Crystal & Symmetry & System & measured & Theory & Result \\
\hline
FeK$_2$O$_3$ & C2/c & element: K & - & a learned potential, harmonic, on a structure that the potential relaxed and DFT didn't & frequency of the softest zone-centre optic mode with a machine-learning interatomic potential (negative when imaginary) -19 cm^-1; ML-potential frequency of the top Gamma-point phonon excluding the LO shift 702 cm^-1; minimum phonon frequency over cell-doubling q-points with a machine-learned interatomic potential (negative values denote imaginary frequencies) -80 cm^-1; MLIP minimum phonon frequency ω$_{min}$ (negative if imaginary, otherwise 0) -80 cm^-1; highest phonon wavenumber calculated with a machine-learning force field 707 cm^-1 \\
PtLaH$_5$ & P2$_1$ & - & - & PET-OMat, harmonic, on a structure that the potential relaxed and DFT didn't & frequency of the softest zone-centre optic mode with a machine-learning interatomic potential (negative when imaginary) 59 cm^-1; ML-potential frequency of the top Gamma-point phonon excluding the LO shift 2095 cm^-1; minimum phonon frequency over cell-doubling q-points with a machine-learned interatomic potential (negative values denote imaginary frequencies) 9 cm^-1; MLIP minimum phonon frequency ω$_{min}$ (negative if imaginary, otherwise 0) 0 cm^-1; highest phonon wavenumber calculated with a machine-learning force field 2103 cm^-1; ⟨ω$_{ph}$⟩ (ML potential) 751 cm^-1 \\
NaC$_9$ & Cmmm & - & - & PET-MAD, harmonic (on a structure that the potential relaxed and DFT didn't) & frequency of the softest zone-centre optic mode with a machine-learning interatomic potential (negative when imaginary) 77 cm^-1; ML-potential frequency of the top Gamma-point phonon excluding the LO shift 1294 cm^-1; minimum phonon frequency over cell-doubling q-points with a machine-learned interatomic potential (negative values denote imaginary frequencies) 27 cm^-1; MLIP minimum phonon frequency ω$_{min}$ (negative if imaginary, otherwise 0) 0 cm^-1; highest phonon wavenumber calculated with a machine-learning force field 1294 cm^-1; ⟨ω$_{ph}$⟩ (ML potential) 687 cm^-1 \\
Mo$_2$BaO$_4$ & P2$_1$/m & - & - & PET-OMat, harmonic (on a structure that the potential relaxed and DFT didn't) & frequency of the softest zone-centre optic mode with a machine-learning interatomic potential (negative when imaginary) 40 cm^-1; ML-potential frequency of the top Gamma-point phonon excluding the LO shift 535 cm^-1; minimum phonon frequency over cell-doubling q-points with a machine-learned interatomic potential (negative values denote imaginary frequencies) -42 cm^-1; MLIP minimum phonon frequency ω$_{min}$ (negative if imaginary, otherwise 0) -42 cm^-1; highest phonon wavenumber calculated with a machine-learning force field 578 cm^-1 \\
MnC3S & C2/m, #12 & element: C & - & PET-OMat, harmonic (on a structure that the potential relaxed and DFT didn't) & frequency of the softest zone-centre optic mode with a machine-learning interatomic potential (negative when imaginary) 2 cm^-1; ML-potential frequency of the top Gamma-point phonon excluding the LO shift 1585 cm^-1; minimum phonon frequency over cell-doubling q-points with a machine-learned interatomic potential (negative values denote imaginary frequencies) 1 cm^-1; MLIP minimum phonon frequency ω$_{min}$ (negative if imaginary, otherwise 0) 0 cm^-1; highest phonon wavenumber calculated with a machine-learning force field 1629 cm^-1; ⟨ω$_{ph}$⟩ (ML potential) 623 cm^-1 \\
CsXeF2(BF4) & P3m1 & - & - & a learned potential, harmonic, on a structure that the potential relaxed and DFT didn't & frequency of the softest zone-centre optic mode with a machine-learning interatomic potential (negative when imaginary) -17 cm^-1; ML-potential frequency of the top Gamma-point phonon excluding the LO shift 1142 cm^-1; minimum phonon frequency over cell-doubling q-points with a machine-learned interatomic potential (negative values denote imaginary frequencies) -18 cm^-1; MLIP minimum phonon frequency ω$_{min}$ (negative if imaginary, otherwise 0) -18 cm^-1; highest phonon wavenumber calculated with a machine-learning force field 1166 cm^-1 \\
Ca$_2$BN$_5$ & R$\bar{3}$m & - & - & PET-MAD, harmonic (on a structure that the potential relaxed and DFT didn't) & frequency of the softest zone-centre optic mode with a machine-learning interatomic potential (negative when imaginary) 45 cm^-1; ML-potential frequency of the top Gamma-point phonon excluding the LO shift 2208 cm^-1; minimum phonon frequency over cell-doubling q-points with a machine-learned interatomic potential (negative values denote imaginary frequencies) 22 cm^-1; MLIP minimum phonon frequency ω$_{min}$ (negative if imaginary, otherwise 0) 0 cm^-1; highest phonon wavenumber calculated with a machine-learning force field 2252 cm^-1; ⟨ω$_{ph}$⟩ (ML potential) 508 cm^-1 \\
Ag$_3$Sb & Cmcm & - & - & PET-MAD, harmonic (on a structure that the potential relaxed and DFT didn't) & frequency of the softest zone-centre optic mode with a machine-learning interatomic potential (negative when imaginary) 38 cm^-1; ML-potential frequency of the top Gamma-point phonon excluding the LO shift 151 cm^-1; minimum phonon frequency over cell-doubling q-points with a machine-learned interatomic potential (negative values denote imaginary frequencies) 14 cm^-1; MLIP minimum phonon frequency ω$_{min}$ (negative if imaginary, otherwise 0) 0 cm^-1; highest phonon wavenumber calculated with a machine-learning force field 152 cm^-1; ⟨ω$_{ph}$⟩ (ML potential) 92 cm^-1 \\
Mn$_5$Na$_2$Ge$_2$O$_{10}$ & C2 & - & - & a learned potential, harmonic, on a structure that the potential relaxed and DFT didn't & frequency of the softest zone-centre optic mode with a machine-learning interatomic potential (negative when imaginary) 75 cm^-1; ML-potential frequency of the top Gamma-point phonon excluding the LO shift 850 cm^-1; minimum phonon frequency over cell-doubling q-points with a machine-learned interatomic potential (negative values denote imaginary frequencies) 40 cm^-1; MLIP minimum phonon frequency ω$_{min}$ (negative if imaginary, otherwise 0) 0 cm^-1; highest phonon wavenumber calculated with a machine-learning force field 853 cm^-1; ⟨ω$_{ph}$⟩ (ML potential) 339 cm^-1 \\
Na2Mn3F12 & R-3 & - & - & PET-OMat, harmonic, on a structure that the potential relaxed and DFT didn't & frequency of the softest zone-centre optic mode with a machine-learning interatomic potential (negative when imaginary) 81 cm^-1; ML-potential frequency of the top Gamma-point phonon excluding the LO shift 636 cm^-1; minimum phonon frequency over cell-doubling q-points with a machine-learned interatomic potential (negative values denote imaginary frequencies) 53 cm^-1; MLIP minimum phonon frequency ω$_{min}$ (negative if imaginary, otherwise 0) 0 cm^-1; highest phonon wavenumber calculated with a machine-learning force field 636 cm^-1; ⟨ω$_{ph}$⟩ (ML potential) 279 cm^-1 \\
Ba$_2$RaCl$_6$ & Immm & - & - & PET-MAD, harmonic (on a structure that the potential relaxed and DFT didn't) & frequency of the softest zone-centre optic mode with a machine-learning interatomic potential (negative when imaginary) 48 cm^-1; ML-potential frequency of the top Gamma-point phonon excluding the LO shift 188 cm^-1; minimum phonon frequency over cell-doubling q-points with a machine-learned interatomic potential (negative values denote imaginary frequencies) 33 cm^-1; MLIP minimum phonon frequency ω$_{min}$ (negative if imaginary, otherwise 0) 0 cm^-1; highest phonon wavenumber calculated with a machine-learning force field 205 cm^-1; ⟨ω$_{ph}$⟩ (ML potential) 114 cm^-1 \\
LaNaO$_2$ & I4$_1$/amd & - & - & PET-MAD, harmonic (on a structure that the potential relaxed and DFT didn't) & frequency of the softest zone-centre optic mode with a machine-learning interatomic potential (negative when imaginary) 78 cm^-1; ML-potential frequency of the top Gamma-point phonon excluding the LO shift 366 cm^-1; minimum phonon frequency over cell-doubling q-points with a machine-learned interatomic potential (negative values denote imaginary frequencies) 58 cm^-1; MLIP minimum phonon frequency ω$_{min}$ (negative if imaginary, otherwise 0) 0 cm^-1; highest phonon wavenumber calculated with a machine-learning force field 580 cm^-1; ⟨ω$_{ph}$⟩ (ML potential) 227 cm^-1 \\
La$_2$NaPS$_2$ & P6$_3$/mmc & element: Na & - & PET-MAD, harmonic, on a structure that the potential relaxed and DFT didn't & frequency of the softest zone-centre optic mode with a machine-learning interatomic potential (negative when imaginary) 16 cm^-1; ML-potential frequency of the top Gamma-point phonon excluding the LO shift 287 cm^-1; minimum phonon frequency over cell-doubling q-points with a machine-learned interatomic potential (negative values denote imaginary frequencies) 11 cm^-1; MLIP minimum phonon frequency ω$_{min}$ (negative if imaginary, otherwise 0) 0 cm^-1; highest phonon wavenumber calculated with a machine-learning force field 287 cm^-1; ⟨ω$_{ph}$⟩ (ML potential) 154 cm^-1 \\
Ag$_3$Cs$_3$C$_{16}$Cl$_6$ & Pm & - & - & a learned potential, harmonic, on a structure that the potential relaxed and DFT didn't & frequency of the softest zone-centre optic mode with a machine-learning interatomic potential (negative when imaginary) -14 cm^-1; ML-potential frequency of the top Gamma-point phonon excluding the LO shift 1575 cm^-1; minimum phonon frequency over cell-doubling q-points with a machine-learned interatomic potential (negative values denote imaginary frequencies) -52 cm^-1; MLIP minimum phonon frequency ω$_{min}$ (negative if imaginary, otherwise 0) -52 cm^-1; highest phonon wavenumber calculated with a machine-learning force field 1625 cm^-1 \\
ZrCl3 & Pnma & - & - & PET-OMat, harmonic (on a structure that the potential relaxed and DFT didn't) & frequency of the softest zone-centre optic mode with a machine-learning interatomic potential (negative when imaginary) 8 cm^-1; ML-potential frequency of the top Gamma-point phonon excluding the LO shift 335 cm^-1; minimum phonon frequency over cell-doubling q-points with a machine-learned interatomic potential (negative values denote imaginary frequencies) 5 cm^-1; MLIP minimum phonon frequency ω$_{min}$ (negative if imaginary, otherwise 0) 0 cm^-1; highest phonon wavenumber calculated with a machine-learning force field 335 cm^-1; ⟨ω$_{ph}$⟩ (ML potential) 158 cm^-1 \\
Ni$_{12}$Ti$_3$Zr & P$\bar{3}$m1 & - & - & a learned potential, harmonic, on a structure that the potential relaxed and DFT didn't & frequency of the softest zone-centre optic mode with a machine-learning interatomic potential (negative when imaginary) 104 cm^-1; ML-potential frequency of the top Gamma-point phonon excluding the LO shift 296 cm^-1; minimum phonon frequency over cell-doubling q-points with a machine-learned interatomic potential (negative values denote imaginary frequencies) 61 cm^-1; MLIP minimum phonon frequency ω$_{min}$ (negative if imaginary, otherwise 0) 0 cm^-1; highest phonon wavenumber calculated with a machine-learning force field 296 cm^-1; ⟨ω$_{ph}$⟩ (ML potential) 206 cm^-1 \\
Tl3LuV2O8 & P-3m1 & - & - & PET-MAD, harmonic (on a structure that the potential relaxed and DFT didn't) & frequency of the softest zone-centre optic mode with a machine-learning interatomic potential (negative when imaginary) -17 cm^-1; ML-potential frequency of the top Gamma-point phonon excluding the LO shift 880 cm^-1; minimum phonon frequency over cell-doubling q-points with a machine-learned interatomic potential (negative values denote imaginary frequencies) -50 cm^-1; MLIP minimum phonon frequency ω$_{min}$ (negative if imaginary, otherwise 0) -50 cm^-1; highest phonon wavenumber calculated with a machine-learning force field 947 cm^-1 \\
SnHgNa$_2$S$_4$ & Pc & - & - & a learned potential, harmonic, on a structure that the potential relaxed and DFT didn't & frequency of the softest zone-centre optic mode with a machine-learning interatomic potential (negative when imaginary) 32 cm^-1; ML-potential frequency of the top Gamma-point phonon excluding the LO shift 378 cm^-1; minimum phonon frequency over cell-doubling q-points with a machine-learned interatomic potential (negative values denote imaginary frequencies) -6 cm^-1; highest phonon wavenumber calculated with a machine-learning force field 390 cm^-1 \\
CdCuZr$_8$ & P4/mmm & - & - & PET-MAD, harmonic (on a structure that the potential relaxed and DFT didn't) & frequency of the softest zone-centre optic mode with a machine-learning interatomic potential (negative when imaginary) 39 cm^-1; ML-potential frequency of the top Gamma-point phonon excluding the LO shift 194 cm^-1; minimum phonon frequency over cell-doubling q-points with a machine-learned interatomic potential (negative values denote imaginary frequencies) 20 cm^-1; MLIP minimum phonon frequency ω$_{min}$ (negative if imaginary, otherwise 0) 0 cm^-1; highest phonon wavenumber calculated with a machine-learning force field 198 cm^-1; ⟨ω$_{ph}$⟩ (ML potential) 121 cm^-1 \\
SrCO3 & R3m & - & SrCO3 (Pnma): highest zone-centre phonon = 1546 cm⁻¹ (298 K, Raman spectroscopy) & PET-MAD, harmonic (on a structure that the potential relaxed and DFT didn't) & frequency of the softest zone-centre optic mode with a machine-learning interatomic potential (negative when imaginary) 131 cm^-1; ML-potential frequency of the top Gamma-point phonon excluding the LO shift 1411 cm^-1; minimum phonon frequency over cell-doubling q-points with a machine-learned interatomic potential (negative values denote imaginary frequencies) 78 cm^-1; MLIP minimum phonon frequency ω$_{min}$ (negative if imaginary, otherwise 0) 0 cm^-1; highest phonon wavenumber calculated with a machine-learning force field 1510 cm^-1; ⟨ω$_{ph}$⟩ (ML potential) 512 cm^-1 \\
Zn$_6$Zr$_2$Mg & P6/mmm & - & - & PET-MAD, harmonic (on a structure that the potential relaxed and DFT didn't) & frequency of the softest zone-centre optic mode with a machine-learning interatomic potential (negative when imaginary) 83 cm^-1; ML-potential frequency of the top Gamma-point phonon excluding the LO shift 231 cm^-1; minimum phonon frequency over cell-doubling q-points with a machine-learned interatomic potential (negative values denote imaginary frequencies) -57 cm^-1; MLIP minimum phonon frequency ω$_{min}$ (negative if imaginary, otherwise 0) -57 cm^-1; highest phonon wavenumber calculated with a machine-learning force field 271 cm^-1 \\
ReW$_3$ & Pm$\bar{3}$n & - & - & PET-MAD, harmonic (on a structure that the potential relaxed and DFT didn't) & frequency of the softest zone-centre optic mode with a machine-learning interatomic potential (negative when imaginary) 103 cm^-1; ML-potential frequency of the top Gamma-point phonon excluding the LO shift 236 cm^-1; minimum phonon frequency over cell-doubling q-points with a machine-learned interatomic potential (negative values denote imaginary frequencies) 68 cm^-1; MLIP minimum phonon frequency ω$_{min}$ (negative if imaginary, otherwise 0) 0 cm^-1; highest phonon wavenumber calculated with a machine-learning force field 245 cm^-1; ⟨ω$_{ph}$⟩ (ML potential) 137 cm^-1 \\
SrAg$_2$C$_4$N$_4$ & P4/mmm & - & - & a learned potential, harmonic, on a structure that the potential relaxed and DFT didn't & frequency of the softest zone-centre optic mode with a machine-learning interatomic potential (negative when imaginary) 46 cm^-1; ML-potential frequency of the top Gamma-point phonon excluding the LO shift 2209 cm^-1; minimum phonon frequency over cell-doubling q-points with a machine-learned interatomic potential (negative values denote imaginary frequencies) -57 cm^-1; MLIP minimum phonon frequency ω$_{min}$ (negative if imaginary, otherwise 0) -57 cm^-1; highest phonon wavenumber calculated with a machine-learning force field 2209 cm^-1 \\
Fe$_4$K$_3$S$_6$ & C2/m & - & - & PET-OMat, harmonic (on a structure that the potential relaxed and DFT didn't) & frequency of the softest zone-centre optic mode with a machine-learning interatomic potential (negative when imaginary) 59 cm^-1; ML-potential frequency of the top Gamma-point phonon excluding the LO shift 358 cm^-1; minimum phonon frequency over cell-doubling q-points with a machine-learned interatomic potential (negative values denote imaginary frequencies) 41 cm^-1; MLIP minimum phonon frequency ω$_{min}$ (negative if imaginary, otherwise 0) 0 cm^-1; highest phonon wavenumber calculated with a machine-learning force field 374 cm^-1; ⟨ω$_{ph}$⟩ (ML potential) 187 cm^-1 \\